With SevenNet-l3i5 (machine-learned potential), we obtain for HfZr4C4As (space group I4/mmm) a bulk modulus of 192 GPa.
Calculations on Ga2AlPAs2 (space group P3m1) with DFT-PBEsol yield a volume of 22 Å³ per atom.
Calculations on Ti4NbC3N2 (space group R-3m) with DFT-r2SCAN yield a volume of 10 Å³ per atom.
Calculations on Mg2In6N (space group Fm-3m) with DFT-HSE06 yield a lowest optical phonon at the zone centre (negative if imaginary) of 13.80 cm⁻¹.
With DFT-r2SCAN, we obtain for zircon-type ScPO4 (space group I41/amd) (+0.8% uniaxial strain along [100]) (remark: doubtful) an electron effective mass of 4.24 electron masses.
Calculations on In4Al2P3As3 (space group P3m1) with GFN1-xTB (tight binding) (remark: without LO-TO splitting) yield a highest zone-center phonon of 405 cm⁻¹.
Calculations on CrCdO6I (space group P-31c) with DFT-r2SCAN yield a volume of 12 Å³ per atom.
With SevenNet-l3i5 (machine-learned potential), we obtain for Au3Cu (space group Pmmn) a volume of 17 Å³ per atom. As measured, Au3Cu (Pm-3m) has a volume of 17.07 Å³/atom (diffraction).
Calculations on Al6AsP5 (space group Cm) (+2% [001] uniaxial strain, lateral dimensions fixed) with LAK yield an electron effective mass of 0.35 electron masses.
Calculations on SrPb4Se4S (space group Immm) with DFT-HSE06 yield a longest distance from Se to its first shell of neighbours of 3.098 Å.
With rev-vdW-DF2, we obtain for AlSCl (space group R3m) (+1.6% uniaxial strain along [11-20], other dimensions held) an onset of strong absorption (10 per μm) of 4.699 eV, a reflectance at 589 nm of 13.46 %, a refractive index at 589 nm of 2.159, an extinction coefficient at 589 nm of 0.000, a refractive index at 193 nm of 2.154 and an extinction coefficient at 193 nm of 1.567.
With PET-OMat-S+D3(BJ) (machine-learned potential), we obtain for AgAuIn2S4 (space group P2221) a volume of 24 Å³ per atom.
With DFT-PBEsol, we obtain for BaInCuTe2Se (space group Cmc21) a formation energy of -0.7 eV per atom.
Calculations on Xe (space group Fm-3m) (at 4.5 GPa) with r²SCAN+D3(BJ) yield a calculated smallest direct gap of 7.377 eV. Measurements on Xe (solid, Fm-3m) at ambient pressure find a band gap of 9.3 eV (55 K).
Calculations on IrNi6Cu5 (space group Immm) with TM (remark: doubtful: it includes the strain energy of another functional's geometry) yield a formation energy of 0.1 eV per atom.
Calculations on CoAl6Ge2 (space group P-6) (uniaxial strain ε = -1.5% along [11-20]) with DFT-PBEsol yield a density of states within about 0.2 eV of the Fermi level of 0.332 states/eV per atom, an energy relative to the unstrained cell of 0.856 meV/atom and a uniaxial stress, positive in tension of -1.116 GPa.
With N12-SX, we obtain for ordered In0.25Al0.75S (space group P6_3mc) (+3% (0001) biaxial strain) a calculated smallest direct gap of 2.801 eV.
With r²SCAN+rVV10, we obtain for copper(II) oxide (space group Cmce) a lattice constant a of 3.904 Å, a lattice constant b of 5.212 Å, a lattice constant c of 7.836 Å, a density of 6.628 g/cm³, a mean distance to the nearest neighbour of 1.962 Å and a shortest distance from O to its first shell of neighbours of 1.962 Å. When CuO (monoclinic, C2/c) is measured, the density is 6.4 g/cm³ (298 K).
With SevenNet-l3i5 (machine-learned potential), we obtain for InSnO3 (space group P-31m) a bulk modulus of 69 GPa.
Calculations on Sc2SbSe (space group R-3m) (-3.6% (11-20) biaxial strain) with DFT-r2SCAN yield a lattice constant a of 3.922 Å, a lattice constant c of 19.06 Å, a density of 5.532 g/cm³, a mean distance to the nearest neighbour of 2.704 Å, a shortest distance from Se to its first shell of neighbours of 2.672 Å and a longest distance from Se to its first shell of neighbours of 2.781 Å.
Calculations on Hf4GaC3 (space group P6_3/mmc) with DFT-r2SCAN yield a formation energy of -1.1 eV per atom.
With DFT-HSE06, we obtain for Nb2TiVO8 (space group Cmmm) a volume of 11 Å³ per atom.
Calculations on Cu4LiAl (space group C2/m) (uniaxial strain ε = -1% along [001]) with DFT-r2SCAN yield a volume of 12 Å³ per atom.
Calculations on NbP2 (space group C2/m) with SG4 yield a volume of 15 Å³ per atom.
With r²SCAN+rVV10, we obtain for Hf2TaMoS8 (space group P3m1) a volume of 20 Å³ per atom.
With MS1, we obtain for Hf6CrSn2 (space group P-62m) a formation energy of -0.2 eV per atom.
With M11, we obtain for Cd3Be3S2Se4 (space group P3m1) a calculated smallest direct gap of 6.667 eV.
Calculations on TaFeNi2 (space group P4/mmm) with r²SCAN+rVV10 yield a formation energy of -0.1 eV per atom.
Calculations on HfCo2NiSi5 (space group P3m1) (uniaxial strain ε = -1.6% along [0001]) with DFT-r2SCAN yield a lattice constant a of 3.866 Å, a lattice constant c of 9.541 Å, a density of 6.662 g/cm³, a mean distance to the nearest neighbour of 2.307 Å, a shortest distance from Si to its first shell of neighbours of 2.226 Å and a longest distance from Si to its first shell of neighbours of 2.837 Å.
Calculations on CaRuNi3O8 (space group R-3m) with SevenNet-0 (machine-learned potential) yield a volume of 12 Å³ per atom.
Calculations on Ni2GeS4 (space group Fd-3m) (+3% biaxial strain in the (001) plane) with r²SCAN+SOC yield a volume of 17 Å³ per atom.
Calculations on Lu3O4At (space group P4/mmm) with DFT-HSE06 yield a calculated band gap of 2.8 eV.